Computed values

We ran r²SCAN on K2MgCd3Bi4 (#115) and found that its enthalpy of formation is -0.31 eV/atom.
When Sr2MnGaO5 (P1) is calculated with r²SCAN, the enthalpy of formation is -2.57 eV/atom.
When EuI2 (#62) is calculated with r2SCAN+rVV10, the enthalpy of formation is -1.86 eV/atom. Measurements on EuI2 (P21/c) find a formation enthalpy of -574.6 kJ/mol (298 K, Knudsen effusion).
When LiBSe2 (#122) is calculated with HSE, the enthalpy of formation is -0.65 eV/atom.
When CmW4C4 (#87) is calculated with r²SCAN, the enthalpy of formation is -0.14 eV/atom.
We ran GGA-PBE on DyMg7 (Pmmn) and found that its enthalpy of formation is -0.04 eV/atom.
We ran r2SCAN+U on Ba3Co2O6(O2) (#10) and found that its enthalpy of formation is -1.96 eV/atom.
We ran r²SCAN on CsLiP2O6 (#121) and found that its enthalpy of formation is -2.40 eV/atom.
When Ca2AlTaO6 (R-3) is calculated with HSE, the enthalpy of formation is -3.17 eV/atom.
We ran r2SCAN+rVV10 on TlAg2AsS4 (#121) and found that its enthalpy of formation is -0.22 eV/atom.
When La2Pt2Bi (P4/mbm) is calculated with r²SCAN, the enthalpy of formation is -1.19 eV/atom.
We ran r²SCAN on HfZrO (P3m1) and found that its enthalpy of formation is -1.91 eV/atom.
We ran r2SCAN+rVV10 on RbPaSe3 (R-3m) and found that its enthalpy of formation is -1.55 eV/atom.
When Li3LaFeN3 (#148) is calculated with r2SCAN+rVV10, the enthalpy of formation is -0.77 eV/atom.
When SrZnSb2 (#139) is calculated with r²SCAN, the enthalpy of formation is -0.68 eV/atom.
We ran r²SCAN on CaSO4 (P42nm) and found that its enthalpy of formation is -2.17 eV/atom. As measured, CaSO4 (Cmcm) has a formation enthalpy of -1432.7 kJ/mol (298 K).
We ran GGA-PBE on Ce3Ga2 (#136) and found that its enthalpy of formation is -0.36 eV/atom.
When Li5MgPbBi (#160) is calculated with HSE, the enthalpy of formation is -0.48 eV/atom.
We ran r²SCAN on ZrCoPH (#129) and found that its enthalpy of formation is -0.88 eV/atom.
We ran HSE on AgCd2GaTe4 (I-4) and found that its enthalpy of formation is -0.49 eV/atom.
We ran r2SCAN+rVV10 on K2NaBP2 (C2/m) and found that its enthalpy of formation is -0.53 eV/atom.
We ran r²SCAN on Li2ZnO2 (#60) and found that its enthalpy of formation is -1.79 eV/atom.
When melilite-type Ba2ZnGe2OS6 is calculated with r²SCAN, the enthalpy of formation is -1.47 eV/atom.
We ran r²SCAN on TiRhBi (#216) and found that its enthalpy of formation is -0.60 eV/atom.
When Sr2CoScAsO3 (#129) is calculated with r²SCAN, the enthalpy of formation is -2.55 eV/atom.
We ran r²SCAN on NaFe5O8 (#160) and found that its enthalpy of formation is -1.67 eV/atom.
When Rb4NaYO4 (#23) is calculated with r²SCAN, the enthalpy of formation is -1.84 eV/atom.
When tetragonal LiYO2 (#141) is calculated with HSE, the enthalpy of formation is -3.01 eV/atom.
When TiFeAs (P4/nmm) (no spin) is calculated with r2SCAN+rVV10, the enthalpy of formation is -0.56 eV/atom.
When Ta2Re2Si (#164) is calculated with r²SCAN, the enthalpy of formation is -0.01 eV/atom.
We ran r²SCAN on Sc5Rh3S12 (#148) and found that its enthalpy of formation is -1.56 eV/atom.
We ran r²SCAN on Sr2Ca3N6 (#12) and found that its enthalpy of formation is -0.68 eV/atom.